When rhombohedral BaPbHf2O6 (R3, no. 146) is calculated with HSE, the calculated smallest direct gap is 5.16 eV.

When orthorhombic LiLuO2 (Pnma, no. 62) is calculated with HSE, the calculated smallest direct gap is 6.12 eV.

We ran HSE on Rb2TiCl4F2 (C2/m) and found that its calculated smallest direct gap is 3.54 eV.

We ran HSE on TlCdAsS3 (Pmn21) and found that its calculated smallest direct gap is 2.40 eV.

When Rb2Li4O3 (I4/mmm) is calculated with HSE, the calculated smallest direct gap is 3.11 eV.

When rhombohedral Ca3Sn4Se7 (R3, no. 146) is calculated with HSE, the calculated smallest direct gap is 1.50 eV.

When orthorhombic LiMgAlO3 (Imm2, no. 44) is calculated with r²SCAN, the calculated smallest direct gap is 6.11 eV.

When trigonal CaGaSiH (P3m1, no. 156) is calculated with HSE, the calculated smallest direct gap is 1.83 eV.

We ran HSE on Hg2SiO4 (Fddd) and found that its calculated smallest direct gap is 2.91 eV.

We ran HSE06+D3 on monoclinic palladium diphosphide (C2/c, no. 15) and found that its calculated smallest direct gap is 1.22 eV, its mass per unit volume is 5.85 g/cm^3 and its E_compound − E_competing phases is -191 meV/atom. As measured, PdP2 (C2/c) has a density of 5.631 g/cm³ (NiP2 type, calculated from the unit cell).

When rhombohedral ErScCl6 (R-3, no. 148) is calculated with HSE (remark: 4f levels left out), the calculated smallest direct gap is 5.22 eV.

We ran r²SCAN on tetragonal CaMgF4 (I4_1/a, no. 88) and found that its calculated smallest direct gap is 8.00 eV.

We ran HSE on rock salt barium monoxide and found that its calculated smallest direct gap is 3.32 eV. Measurements on it find a smallest direct gap of 3.98 eV (NaCl type, single crystal, 2 K, direct gap at X point).

When monoclinic ordered Ge0.75Si0.25O2 (P2_1/c, no. 14) is calculated with HSE, the calculated smallest direct gap is 4.44 eV.

We ran HSE on Cu3PSe2S2 (Pmn21) and found that its calculated smallest direct gap is 1.61 eV.

When tetragonal Tl2BaF4 (I4/mmm, no. 139) is calculated with HSE, the calculated smallest direct gap is 4.69 eV.

When hexagonal lithium cadmium borate is calculated with r²SCAN, the calculated smallest direct gap is 3.05 eV.

We ran HSE on Be(OH)2 (P212121) and found that its calculated smallest direct gap is 7.28 eV.

When cubic Ca3PI3 (Pm-3m, no. 221) is calculated with HSE, the calculated smallest direct gap is 2.10 eV.

We ran HSE on tetragonal hafnium germanate (I4_1/a, no. 88) and found that its calculated smallest direct gap is 6.36 eV.

When CsGaSe2-mC16 (C2/c, no. 15) is calculated with HSE, the calculated smallest direct gap is 3.63 eV.

We ran HSE on monoclinic calcium pyrovanadate (C2/m, no. 12) and found that its calculated smallest direct gap is 4.94 eV. In the lab, Ca2V2O7 (P-1) shows a band gap of 2.67 eV (powder, UV-visible absorption edge).

When tetragonal CeThN2BrCl (P4mm, no. 99) is calculated with r²SCAN, the calculated smallest direct gap is 1.59 eV.

We ran r²SCAN on monoclinic Tl2ZnF4 (C2/m, no. 12) and found that its calculated smallest direct gap is 3.52 eV.